DD-r2SCANH run on Li4Sr3SnPbN6 [Cm], cell parameters taken from Li4Sr3SnGeN6 finished: calculated minimum direct band gap = 2.737 eV
PBEsol+D4 run on ordered Mg0.8Cd0.2Te [R3m] finished: calculated minimum direct band gap = 1.713 eV
DSH run on Sr2In2Si2PN5 [P1] finished: calculated minimum direct band gap = 2.944 eV
HSE06 run on K2NiF4-type barium orthostannate, uniaxial strain ε = -0.5% along [001] finished: calculated minimum direct band gap = 4.824 eV, E_strain = 0.226 meV per atom, σ (uniaxial, tension positive) = -0.764 GPa
B3LYP run on Ba3SrGe2S8 [Pm] finished: calculated minimum direct band gap = 3.903 eV
HISS run on SnSc4Te7 [P-3m1] finished: calculated minimum direct band gap = 1.580 eV
DD-r2SCANH run on Al4SiGe3P4 [Cm], +2% (001) biaxial strain, out-of-plane dimension fixed finished: calculated minimum direct band gap = 1.300 eV
r2SCAN50 run on Rb2NaAgTiSe4 [C222], at 4 GPa finished: calculated minimum direct band gap = 4.612 eV
r2SCAN0 run on 1T-hafnium disulfide, +3% shear deformation between [1-100] and [11-20] finished: calculated minimum direct band gap = 3.638 eV
GW (G0W0@r2SCAN) run on MgSiPSb [I212121] finished: calculated minimum direct band gap = 1.484 eV
CAM-B3LYP run on Sc4La3BiO12 [P1], +2% biaxial strain in the (001) plane finished: calculated minimum direct band gap = 7.674 eV
B3LYP run on ordered Cd0.75Zn0.25S [P-43m] finished: calculated minimum direct band gap = 2.622 eV
r2SCAN run on ordered Sr0.25Ca0.75S [R-3m] finished: calculated minimum direct band gap = 3.524 eV
HSE06+D3(BJ) run on TeSe2 [C2/m], +2% uniaxial strain along [001], other dimensions held (remark: doubtful: it relaxed to a cell whose proportions differ from the given one's by over 8%) finished: calculated minimum direct band gap = 0.737 eV, E_strain = 3.223 meV per atom, σ (uniaxial, tension positive) = 2.011 GPa
HSE06 run on ordered Cd0.5Zn0.5Se [P-4m2], biaxially strained by -2% in the (001) plane finished: calculated minimum direct band gap = 1.801 eV; vs experiment: unstrained Cd0.5Zn0.5Se (alloy, F-43m): band gap 2.1 eV (experimental value quoted from Adachi's 2009 compilation)
PBEsol run on ScAlO3 (scandium aluminate) [Pmc21] finished: calculated minimum direct band gap = 3.741 eV
SCAN run on GaB2NAs2 [P3m1] finished: calculated minimum direct band gap = 0.286 eV
HISS run on calcium metagermanate perovskite [Pnma], -2.25% (100) biaxial strain, out-of-plane dimension fixed finished: calculated minimum direct band gap = 5.633 eV
r2SCAN run on Cd5HgS2Te4 [P3m1] finished: calculated minimum direct band gap = 0.371 eV
DD-RSH-CAM run on K2MgSnSe4 [I-4] finished: calculated minimum direct band gap = 3.556 eV
PBE0 run on ordered In0.5Ga0.5Sb [P-4m2] finished: calculated minimum direct band gap = 0.898 eV; vs experiment: In0.5Ga0.5Sb (alloy, F-43m): band gap 0.34 eV
HSE06 run on Cd2Be2S3Se [Amm2] finished: calculated minimum direct band gap = 2.516 eV
PBEsol run on GeSi3 [P3m1], at 8 GPa (remark: doubtful: the gap is so narrow that the bands may be crossed or inverted) finished: calculated minimum direct band gap = 0.844 eV
DD-RSH-CAM run on MgZnO2 [R3m], at 2.5 GPa finished: calculated minimum direct band gap = 5.098 eV; vs experiment: MgZnO2 (alloy, P63mc): band gap 4.5 eV (film)
HSE06 run on YScIn2N4 [I-4m2], biaxially strained by +3% in the (001) plane finished: calculated minimum direct band gap = 2.425 eV
HSE06 run on Li2BaSrSb2 [P-4m2] finished: calculated minimum direct band gap = 2.129 eV, directionally averaged hole effective mass (harmonic mean) = 1.045 mₑ
r2SCAN run on CaMg3Se4 [Cm], P = 1 GPa finished: calculated minimum direct band gap = 2.449 eV
HSE06 run on Cu2CdSnSe3Te [Cm], biaxially strained by -1% in the (010) plane finished: calculated minimum direct band gap = 0.716 eV, E_strain = 1.840 meV per atom, average of the two in-plane principal stresses (tension taken as positive) = -1.070 GPa
PBEsol run on ordered Sc0.5In0.5N [R-3m] finished: calculated minimum direct band gap = 2.592 eV
vdW-DF run on PbMgO2 [Pnma], P = 8 GPa (remark: doubtful: it relaxed to a cell whose proportions differ from the given one's by over 8%) finished: calculated minimum direct band gap = 1.942 eV
HSE06 run on marcasite FeS2 [Pnnm], at 8 GPa finished: calculated minimum direct band gap = 2.781 eV
r2SCAN-L run on Ca3S2Se [Immm] finished: calculated minimum direct band gap = 2.996 eV